| formula | space group | case | theory | remark | result | measured |
|---|---|---|---|---|---|---|
| Ca$_2$SSe | #166 | +1.5% uniaxial strain along [0001], other dimensions held | DFT-HSE06 | - | calculated E$_g$^dir 3.976 eV | - |
| KNaTl$_2$O$_2$ | #8 | - | DFT-HSE06 | - | calculated E$_g$^dir 2.409 eV; harmonic average of the effective mass of holes over crystal directions 1.356 m₀; isotropic shear modulus μ (Hill approximation) 11.29 GPa; isotropic Young's modulus in the Voigt–Reuss–Hill (VRH) scheme 28.52 GPa; isotropic Poisson ratio (VRH) 0.264; isotropic aggregate V$_P$ 2.385 km s⁻¹ | - |
| Al$_2$SiTe | #122 | - | DFT-HSE06 | - | calculated E$_g$^dir 1.617 eV | - |
| CsH2N | P1 | - | DFT-HSE06 | - | calculated E$_g$^dir 3.362 eV | - |
| CdHg$_3$Se$_3$Te | #160 | - | HISS | - | calculated E$_g$^dir 0.538 eV | - |
| Li$_3$TaO$_4$ | #121 | - | DFT-HSE06 | - | calculated E$_g$^dir 7.294 eV | Li3TaO4 (alloy, Fm-3m): smallest direct gap = 4.95 eV (diffuse reflectance) |
| Sc3InN4 | Pm-3m | -2% uniaxial strain along [111] | DFT-PBEsol | - | calculated E$_g$^dir 0.510 eV | - |
| Mg$_3$ZnS$_3$Te | #160 | on the lattice of Cd3ZnS3Te | DFT-HSE06 | - | calculated E$_g$^dir 2.660 eV | - |
| tetradymite (Bi$_2$Te$_2$S) | #166 | -3% uniaxial strain along [11-20] | DFT (LDA) | - | calculated E$_g$^dir 0.325 eV | unstrained Bi2Te2S (R-3m): band gap = 0.22 eV (polycrystal, from the Seebeck coefficient against temperature) |
| CuGa$_2$AsS$_2$ | #119 | - | DFT-PBEsol | doubtful: the gap is so narrow that the bands may be crossed or inverted | calculated E$_g$^dir 0.034 eV | - |
| chalcostibite CuSbS$_2$ | - | +1% uniaxial strain along [001] | DFT-PBEsol | - | calculated E$_g$^dir 0.973 eV | unstrained CuSbS2 (Pnma): smallest direct gap = 1.6 eV (300 K, optical absorption) |
| GeH3Cl | Cmc21 | at 1.5 GPa | HISS | - | calculated E$_g$^dir 6.787 eV | - |
| MgCd3Te4 | P3m1 | - | evGW0@r²SCAN | - | calculated E$_g$^dir 2.125 eV | - |
| diamond (C) | - | - | DFT-HSE06 | - | calculated E$_g$^dir 6.998 eV | smallest direct gap = 7.3 eV (diamond, Γ25'v to Γ15c) |
| monoclinic NO2 | P21/c | - | rVV10 | - | calculated E$_g$^dir 2.491 eV | - |
| Zr$_2$Sn$_2$PtS$_{10}$ | #164 | - | DFT-HSE06 | - | calculated E$_g$^dir 1.987 eV | - |
| ZnAl2O4 spinel | Fd-3m | -1% biaxial strain in the (110) plane | SCAN0 | - | calculated E$_g$^dir 7.175 eV | - |
| K$_2$HfBr$_6$ | #12 | on the lattice of Tl2HfBr6 | DD-RSH-CAM+SOC | - | calculated E$_g$^dir 5.900 eV | - |
| β-CuI | #164 | - | HSE06+D3 | - | calculated E$_g$^dir 2.941 eV | CuI (γ, F-43m): band gap = 3.1 eV (direct) |
| LuTaO$_4$ | #13 | +2.4% uniaxial strain along [010], other dimensions held | r²SCAN+rVV10 | - | calculated E$_g$^dir 4.939 eV | - |
| PbV$_2$O$_6$ | #12 | - | DFT-r2SCAN | - | calculated E$_g$^dir 2.230 eV | PbV2O6 (Pnma): band gap = 2.6 eV |
| InGa3BP5 | R3m | - | SCAN | - | calculated E$_g$^dir 0.438 eV | - |
| MgZnSe$_2$ | #160 | - | DFT-HSE06 | - | calculated E$_g$^dir 2.743 eV | - |
| KBaBiI6 | P312 | - | DD-PBE0 | - | calculated E$_g$^dir 4.589 eV | - |
| Sn$_2$HfSiO$_8$ | #12 | - | AM05 | - | calculated E$_g$^dir 2.391 eV | - |
| Ge3STe2 | Cm | - | r²SCAN+rVV10 | - | calculated E$_g$^dir 0.787 eV | - |
| GaAlTeS | #156 | -2.4% biaxial strain in the (0001) plane | rev-vdW-DF2 | - | calculated E$_g$^dir 0.778 eV | - |
| SrMoO$_4$ | #63 | - | DFT (LDA) | - | calculated E$_g$^dir 3.981 eV | - |
| Ba$_2$GaO$_3$Cl | #129 | on the lattice of Ba2ScO3Cl | GW (G0W0 from PBEsol) | - | calculated E$_g$^dir 3.130 eV | - |
| Mg$_4$SnS$_4$Te | #160 | on the lattice of Cd4SnS4Te | DFT-HSE06 | - | calculated E$_g$^dir 2.151 eV | - |
| CaZn7O8 | P3m1 | +2.25% biaxial strain in the (10-10) plane, other dimensions held | PBE0 | - | calculated E$_g$^dir 3.357 eV | - |
| SrCdAsI | #166 | -2% biaxial strain in the (0001) plane | r²SCAN+rVV10 | - | calculated E$_g$^dir 1.306 eV | - |